Formula	Space group	System	Theory	Remark	Result	measured
α-V2O5	-	-	LDA	doubtful: it relaxed to a cell whose proportions differ from the given one's by over 8%	calculated E_g 1.30 eV	band gap = 2.4 eV
Sr2HfTiO6	P4/mcc	-	MACE-MPA-0 (machine-learned potential)	-	average volume per atom 13.1 Å3/atom	-
cubic GeTe	Fm-3m	-	PBE	-	average volume per atom 27.3 Å3/atom	volume = 26.81 Å³/atom (diffraction)
Ag2TaNbO6	R3	+2.4% biaxial (11-20) strain at constant perpendicular cell length	r²SCAN	-	energy difference ΔE with respect to the unstrained lattice 14.14 meV per atom; average in-plane stress (tensile positive) 7.116 GPa	-
LaLuAl2O6	P4/mmm	-	LAK	-	effective mass of electrons 0.52 mₑ	-
MgCd4O5	R3m	-	rSCAN	-	effective mass of electrons 0.10 mₑ	-
lonsdaleite (C)	-	+2% biaxial (0001) strain at constant perpendicular cell length	rSCAN	-	hole effective mass (harmonic mean over directions) 0.416 mₑ; energy difference ΔE with respect to the unstrained lattice 15.86 meV per atom; average in-plane stress (tensile positive) 24.78 GPa	C (diamond, Fd-3m): hole mass = 1.1 m_e (single crystal, effective mass from Hall data, natural p-type, Hall measurements)
Hf3Zr3Al6C10	P3m1	+3% (11-20) biaxial strain	r²SCAN	-	average volume per atom 12.6 Å3/atom	-
In2GaAlN4	Cm	+1% uniaxial strain along [100]	PBE	-	energy difference ΔE with respect to the unstrained lattice 0.792 meV per atom; longitudinal stress in uniaxial tension (+) or compression (−) 1.968 GPa	-
HfTi3MoN5	R3m	-	SevenNet-l3i5 (machine-learned potential)	-	average volume per atom 10.2 Å3/atom	-
MoWSb2	P-3m1	-	PBEsol	-	maximum site-projected spin moment 0.002 μ_B	-
MgZn4S5	R3m	+0.5% (0001) biaxial strain	PBE	-	lattice constant a 3.901 Å; unit-cell edge length c 47.56 Å; calculated density 3.546 g cm⁻³; mean nearest-neighbour (NN) spacing 2.369 Å; minimum first-shell coordination distance d_min of Mg 2.417 Å; longest Mg–X distance (X = first-shell neighbor) 2.469 Å	-
Fe5Co3Ni2	P4/mmm	-	LDA	doubtful	N(E) within ~0.2 eV of E_F 1.193 states/eV per atom	-
Sr3NP	Pm-3m	-	MACE-MPA-0 (machine-learned potential)	-	K_0 40 GPa	-
Y4MnCuTi2O12	P-1	-4.5% (001) biaxial strain	MACE-MPA-0 (machine-learned potential)	-	energy difference ΔE with respect to the unstrained lattice 36.27 meV per atom; average in-plane stress (tensile positive) -10.41 GPa	-
Ba2NbZrO6	P4/mmm	-	r²SCAN	doubtful: it includes the strain energy of another functional's geometry	formation enthalpy -3.31 eV per atom	-